Within DFT-PBE, LaCoO₃ [Imma, No. 74] (spin polarisation off) (remark: doubtful) is found to have a density of states within about 0.2 eV of the Fermi energy of 0.429 states/eV per atom.
Ni₆MgAlC₂ [P4/mmm, No. 123] (at 5 GPa) was studied in AM05, where its density of states within about 0.2 eV of the Fermi energy equals 0.517 states/eV per atom.
Within DFT-PBEsol, Sr₂PdCdO₄ [P4/mmm, No. 123] (remark: doubtful) is found to have a density of states within about 0.2 eV of the Fermi energy of 0.234 states/eV per atom.
Within rev-vdW-DF2, 1T-PtSe₂ (+0.5% (0001) biaxial strain) is found to have a density of states within about 0.2 eV of the Fermi energy of 0.248 states/eV per atom, a Fermi-surface average of v_F of 4.443 10⁵ m/s, an energy relative to the unstrained structure of 0.561 meV/atom and an average in-plane stress (tensile positive) of 0.872 GPa.
Sn₄SSe₂Te [Pm, No. 6] (constrained to the Ge₄SSe₂Te lattice) was studied in DFT-PBEsol (remark: doubtful), where its density of states within about 0.2 eV of the Fermi energy equals 0.065 states/eV per atom.
Within DFT-PBE, BiRuO₃ [R3m, No. 160] is found to have a density of states within about 0.2 eV of the Fermi energy of 0.502 states/eV per atom, a spin polarisation near the Fermi level of -46.09 % and a maximum local spin moment of 0.694 μ_B.
Within DFT (r2SCAN), TaCo2 [Fd-3m] (+1% biaxial strain in the (111) plane, other dimensions held) is found to have a density of states within about 0.2 eV of the Fermi energy of 0.781 states/eV per atom, a spin polarisation near the Fermi level of 21.38 % and a maximum local spin moment of 1.484 μ_B.
InN [P-6m2] was studied in DFT-PBE, where its density of states within about 0.2 eV of the Fermi energy equals 0.182 states/eV per atom, its Fermi-surface average of v_F equals 4.029 10⁵ m/s and its energy relative to wurtzite equals 573.0 meV/atom.
Pd₂GeBi [Cm, No. 8] was studied in DFT-PBEsol, where its density of states within about 0.2 eV of the Fermi energy equals 0.353 states/eV per atom.
Pt₅SbPb [P4/mmm, No. 123] was studied in vdW-DF-cx, where its density of states within about 0.2 eV of the Fermi energy equals 0.658 states/eV per atom.
LuYOsMg [F4̄3m, No. 216] (+0.8% [110] uniaxial strain) was studied in revPBE, where its density of states within about 0.2 eV of the Fermi energy equals 0.600 states/eV per atom and its Fermi-surface average of v_F equals 4.539 10⁵ m/s.
Hf₂TiN₃ [P3̄m1, No. 164] ((0001) plane strained biaxially by -4.5%, remaining dimensions unchanged) was studied in WC, where its density of states within about 0.2 eV of the Fermi energy equals 0.296 states/eV per atom.
K2PdPbO4 [I-4m2] was studied in DFT-PBE, where its density of states within about 0.2 eV of the Fermi energy equals 0.299 states/eV per atom.
Experimentally, Li (Im-3m) has a plasma energy of 6.4 eV (by fitting optical data). face-centered cubic Li was studied in DFT-PBEsol, where its density of states within about 0.2 eV of the Fermi energy equals 0.497 states/eV per atom, its Fermi-surface average of v_F equals 7.951 10⁵ m/s, its direction-averaged Drude plasma frequency equals 6.648 eV, its ρ_0λ averaged over transport directions equals 9.369 10⁻¹⁶ Ω m² and its total energy with respect to the body-centered cubic phase equals -6.25 meV/atom.
ReWS4 [P-6m2] was studied in DFT-PBE, where its density of states within about 0.2 eV of the Fermi energy equals 0.592 states/eV per atom.
Experimentally, Fe0.5Ni0.5 (alloy, Fm-3m) has an ordered moment of 2.6 μB (for Fe, neutron diffraction and magnetometry). Within DFT (r2SCAN), FeNi [R3̄m, No. 166] is found to have a density of states within about 0.2 eV of the Fermi energy of 0.816 states/eV per atom, a Fermi-surface average of v_F of 3.917 10⁵ m/s, a spin polarisation near the Fermi level of -67.48 % and a maximum local spin moment of 2.822 μ_B.
Zr₂CSi [R3̄m, No. 166] (at 2 GPa) was studied in DFT-PBEsol, where its density of states within about 0.2 eV of the Fermi energy equals 0.333 states/eV per atom.
Zr₃C₂ [P6₃/mmc, No. 194] was studied in DFT (r2SCAN), where its density of states within about 0.2 eV of the Fermi energy equals 0.239 states/eV per atom.
Within PBEsol+D3(BJ), Li₂AuSn [F4̄3m, No. 216] (at 1.5 GPa) is found to have a density of states within about 0.2 eV of the Fermi energy of 0.232 states/eV per atom and a Fermi-surface average of v_F of 11.07 10⁵ m/s.
Within DFT-PBE, B19 TiPd is found to have a density of states within about 0.2 eV of the Fermi energy of 1.222 states/eV per atom, a Fermi-surface average of v_F of 2.817 10⁵ m/s and a total energy with respect to the CsCl structure type of -79.19 meV/atom.
rock salt NbC [Fm3̄m, No. 225] was studied in DFT (LDA), where its density of states within about 0.2 eV of the Fermi energy equals 0.362 states/eV per atom and its Fermi-surface average of v_F equals 8.167 10⁵ m/s.
TaHg₃ [Pm3̄m, No. 221] was studied in DFT-PBE (remark: doubtful), where its density of states within about 0.2 eV of the Fermi energy equals 0.339 states/eV per atom and its Fermi-surface average of v_F equals 5.960 10⁵ m/s.
Within rev-vdW-DF2, FeB-type HfSi (-1% (001) biaxial strain) is found to have a density of states within about 0.2 eV of the Fermi energy of 0.231 states/eV per atom.
ordered Zr₀.₄Hf₀.₆ [R3̄m, No. 166] (constrained to the Zr₂Ti₃ lattice) was studied in DFT-PBEsol, where its density of states within about 0.2 eV of the Fermi energy equals 1.268 states/eV per atom.